First-principles data

- BeZn3Se4 (P-43m, #215), -1.5% uniaxial strain along [001]: DD-r2SCANH theoretical smallest direct gap 3.352 eV
- CdBe4S3Te2 (Imm2, #44), +2.25% shear strain between [001] and [100]: HLE16 theoretical smallest direct gap 2.261 eV
- Rb3TaCO8 (Cm, #8): HSE theoretical smallest direct gap 5.793 eV
- InGaAl2BAs5 (Cm): B1WC theoretical smallest direct gap 1.345 eV
- C4H10Se (P21, #4), at 1 GPa: DD-r2SCANH theoretical smallest direct gap 6.182 eV
- La2Zr2O7 (Fd-3m, #227), +1.2% biaxial strain in the (111) plane: RS-DDH theoretical smallest direct gap 6.175 eV
- C16H12Te2 (P21/c, #14): HSE06+D3 theoretical smallest direct gap 1.779 eV, hole mass (harmonic mean over directions) 2.713 m_e
- Be2BO3H (R-3c, #167), +3% biaxial strain in the (0001) plane: HSEsol theoretical smallest direct gap 7.396 eV
- Sc6O6SeS2 (P-31m): r²SCAN theoretical smallest direct gap 2.145 eV
- In6P2AsSb3 (P3m1): r2SCAN0 theoretical smallest direct gap 0.564 eV
- In6P4AsSb (P3m1, #156), -3% biaxial strain in the (0001) plane: r2SCANh theoretical smallest direct gap 0.284 eV
- C6H12N3OP (R3m, #160): HSE12s theoretical smallest direct gap 5.765 eV, hole mass (harmonic mean over directions) 1.934 m_e
- Zn3Sn4GeO8 (Pm, #6), at 3 GPa: DFT-LDA theoretical smallest direct gap 0.770 eV
- C7H9NO2Se (P1, #1): HISS theoretical smallest direct gap 5.544 eV
- Mn4Si7 (P-4c2), +1.6% uniaxial strain along [001]: HISS theoretical smallest direct gap 1.454 eV; vs observed: Mn4Si7 (P-4c2): smallest direct gap = 0.9 eV (film, optical absorption)
- CsI3 (R-3m, #166): HSE theoretical smallest direct gap 3.155 eV, hole mass (harmonic mean over directions) 1.679 m_e; vs observed: CsI3 (Pnma): band gap = 1.79 eV (single crystal)
- MgZnHg4Te6 (Cm): WC theoretical smallest direct gap 0.229 eV
- Ag2CO3 (P21/m): LAK theoretical smallest direct gap 1.777 eV
- Cs2NaSbO4 (I-4, #82), at 2 GPa: HSE theoretical smallest direct gap 4.645 eV
- La3AgO6 (P2/m, #10): PBEsol0 theoretical smallest direct gap 3.282 eV
- Mg2SnSiN4 (I-4, #82), -4.5% biaxial strain in the (001) plane, other dimensions held: DSH theoretical smallest direct gap 4.978 eV
- C6H14Fe2N4O4S2 (P-1, #2): LDA+U theoretical smallest direct gap 1.719 eV
- PN2F5 (Immm): GW (G0W0 from HSE06) theoretical smallest direct gap 13.29 eV
- C8H5FN2O6 (P-1, #2): HSE06+D3(BJ) theoretical smallest direct gap 3.971 eV